[rVV10] rhombohedral LaH2I [R-3m]: volume = 21.0 Å^3/atom
[PBEsol] BaZrO3 [I4/mcm], +3% biaxial strain in the (001) plane, other dimensions held: mean nearest-neighbor separation = 2.293 Å, min. Zr–1NN distance = 2.095 Å, distance from Zr to its farthest first-shell neighbor = 2.148 Å
[r2SCAN] cubic ZnTe [F-43m], [001]–[110] shear strain: +4.5%: mean nearest-neighbor separation = 2.628 Å, min. Zn–1NN distance = 2.628 Å, distance from Zn to its farthest first-shell neighbor = 2.669 Å
[HSE06] tetragonal Hf3TiRh2 [P4mm] (remark: without LO-TO splitting): highest phonon wavenumber at q = 0 (without LO–TO splitting) = 271 1/cm
[LDA] trigonal HfSnPt3Se10 [P3m1], at 1.5 GPa: volume = 20.8 Å^3/atom
[r2SCAN+D3(BJ)-ATM] Hf4PtS6Se4 [P3m1]: volume = 23.0 Å^3/atom
[r2SCAN+D3(BJ)] monoclinic ZrSn3Se8 [P2/m]: volume = 26.2 Å^3/atom
[PBEsol] hexagonal HfCuIn [P6_3mc]: minimum optical phonon frequency ω_min at the Γ point (imaginary modes negative) = 101.0 1/cm
[MS1] SrNbNO2 [P4mm]: volume = 14.4 Å^3/atom
[r2SCAN] KMgSb [P4/nmm]: calculated electronic band gap = 1.73 eV
[r2SCAN+rVV10] Ni4AuSn3 [P4/mmm]: volume = 14.8 Å^3/atom
[HISS] tetragonal La3RuZn2 [P4/mmm], -0.8% biaxial strain parallel to (001) (remark: without LO-TO splitting): highest phonon wavenumber at q = 0 (without LO–TO splitting) = 144 1/cm
[ωB97X] triclinic CuAlCOCl4 [P-1], uniaxial strain ∥ [100]: -1% (remark: doubtful: the cell may not be fully relaxed): calculated electronic band gap = 10.83 eV
[PBEsol] orthorhombic In3Al2P2As3 [Imm2]: volume = 24.8 Å^3/atom
[SCAN] tetragonal LaRuIrP2 [I-4m2]: average DOS within approximately ±0.2 eV of the Fermi level = 0.344 states/eV per atom
[PBEsol] triclinic Zn4CdS3Te2 [P1]: electron effective mass m* = 0.12 m0
[WC] zinc-blende SiGe, +1.5% biaxial strain parallel to (111): calculated minimum vertical band gap = 1.150 eV
[PET-MAD-S 1.6 (machine-learned potential)] tetragonal Hf2Ir [I4/mmm]: volume = 18.7 Å^3/atom
[WC] trigonal Ti2GeO6 [P-31m]: calculated electronic band gap = 1.34 eV
[PBEsol] Ga2AlN3 [I-4m2], at 10 GPa (remark: without LO-TO splitting): highest phonon wavenumber at q = 0 (without LO–TO splitting) = 774 1/cm
[HSE06] triclinic Mg2SnPbPAs3 [P1]: hole effective mass (harmonic mean over directions) = 0.189 m0, ΔE_mix vs. C2 Mg2Sn2PAs3 and C2 Mg2Pb2PAs3 = 0.107 meV/atom
[PET-OMAD-S (machine-learned potential)] cubic PdTe2 [Pa-3]: incompressibility = 81 GPa; vs observed: PdTe2 (trigonal layered CdI2-type, P-3m1): bulk modulus = 62.9 GPa (powder, 300 K, high-pressure XRD)
[r2SCAN+rVV10] Pb2ScNbO6 [P4/mmm]: volume = 13.3 Å^3/atom
[PBEsol] BaYAgSTe2 [Cmcm] (remark: doubtful): mean high-frequency relative permittivity = 8.920, direction-averaged n(0) = 2.987
[PET-OMat-S (machine-learned potential)] orthorhombic Pt4AgTiCu4 [Pmmm] (remark: without LO-TO splitting): highest phonon wavenumber at q = 0 (without LO–TO splitting) = 250 1/cm
[PBEsol] cubic LaScF6 [Fm-3m] (remark: without LO-TO splitting): highest phonon wavenumber at q = 0 (without LO–TO splitting) = 592 1/cm
[HISS] tetragonal NaZn2AlTe4 [I-42m]: second-order elastic constant C13 = 34.61 GPa, second-order elastic constant C33 = 52.07 GPa, second-order elastic constant C44 = 19.07 GPa, Poisson's ratio νH in the Hill approximation = 0.339, aggregate compressional wave velocity VP = 3.623 km s⁻¹, vt (polycrystal) = 1.789 km s⁻¹
[r2SCAN] tetragonal CdAgPO4 [I-4] (remark: without LO-TO splitting): highest phonon wavenumber at q = 0 (without LO–TO splitting) = 1007 1/cm
[LDA] Mg3BeN2O [P4/mmm]: volume = 9.9 Å^3/atom
[SCAN+rVV10] α-LiIO3, -0.8% biaxial strain parallel to (0001): volume = 12.6 Å^3/atom; vs observed: unstrained LiIO3 (P63): volume = 13.44 Å³/atom (diffraction)
[HSE06] tetragonal Ru3Al2Si [P4/mmm]: calculated electronic band gap = 0.00 eV
[PBEsol] orthorhombic Ga2Al2N3As [Cmm2], in the Ga2Al2N3P lattice (remark: without LO-TO splitting): highest phonon wavenumber at q = 0 (without LO–TO splitting) = 599 1/cm